SevenNet-l3i5 (machine-learned potential) predicts that Ba₂CoNiSe₄ (space group P4mm, tetragonal) (remark: without LO-TO splitting) has a highest Γ-point phonon frequency of 227 cm⁻¹. r2SCAN predicts that TiMoN₂ (space group Cc, monoclinic) has a distance from nitrogen to the closest atom in its first coordination shell of 2.111 Å and a distance from N to its farthest first-shell neighbor of 2.218 Å. PBE+D3(BJ) gives GaBNP (space group P6̄m2, hexagonal) (at p = 1 GPa) a volume per atom of 15 Å³ per atom. HSE06@PBE gives wurtzite CdSe (space group P63mc) (-0.5% uniaxial strain along [0001]) a computed VBM–CBM gap of 1.3 eV. In the lab, unstrained CdSe (hexagonal, P63mc) shows a band gap of 1.75 eV. HSE06@PBE gives KInTe2 (space group I4/mcm) (on the lattice of TlInTe2) a computed VBM–CBM gap of 1.5 eV. PBE predicts that ordered Ge₀.₇₅Si₁.₂₅C (space group Pm, monoclinic) ((100) in-plane biaxial strain of +2.4%, no out-of-plane cell relaxation) (remark: doubtful) has an energy relative to the unstrained structure of 11.09 meV/atom. PBE predicts that MnCuPd₂ (space group Pmmm, orthorhombic) (remark: not the ground state) has a volume per atom of 14 Å³ per atom. revPBE predicts that VCo₂NiSi₂ (space group P2₁/m, monoclinic) (ε = +1% along [001], all other strain components zero) has a mean density of states in a window of roughly ±0.4 eV centred on EF of 0.875 states/eV per atom. PBE gives Y₃Fe₄Co₉B₂ (space group P6/mmm, hexagonal) a magnetic moment per atom of 1.0 μB/atom. optB88-vdW gives In₂AlAsSb₂ (space group I4̄m2, tetragonal) a volume per atom of 32 Å³ per atom. PBEsol gives hexagonal diamond silicon ((0001) in-plane biaxial strain of -0.75%) a computed VBM–CBM gap of 0.3 eV. As measured, unstrained Si (4-layer polytype, P63/mmc) has a band gap of 1.2 eV (optical transmission). SevenNet-0 (machine-learned potential) predicts that ZrCoNiSi₂ (space group I4̄m2, tetragonal) has a softest optical mode frequency at q = 0 (negative if unstable) of 123.3 cm⁻¹. PBE+D3(BJ) gives TiWS₃Te (space group P3m1, trigonal) a theoretical density of 6.551 g/cm³, a mean nearest-neighbour distance of 2.470 Å, a lattice parameter a of 3.243 Å, a unit-cell edge length c of 12.67 Å and a mean bond length between the W site and its 6 nearest neighbours of 2.427 Å. SevenNet-0 (machine-learned potential) gives Sr₃HfSn₂O₉ (space group P4/mmm, tetragonal) (remark: without LO-TO splitting) a highest Γ-point phonon frequency of 746 cm⁻¹. PET-OMAD-S (machine-learned potential) gives niningerite (magnesium sulfide) ((001) in-plane biaxial strain of +1%) a volume per atom of 18 Å³ per atom. Experimentally, unstrained MgS (Fm-3m) has a volume of 17.61 Å³/atom (diffraction). SevenNet-l3i5 (machine-learned potential) predicts that osmium (space group P6₃/mmc, hexagonal) ((112̄0) in-plane biaxial strain of +2%) has a softest optical mode frequency at q = 0 (negative if unstable) of 107.0 cm⁻¹.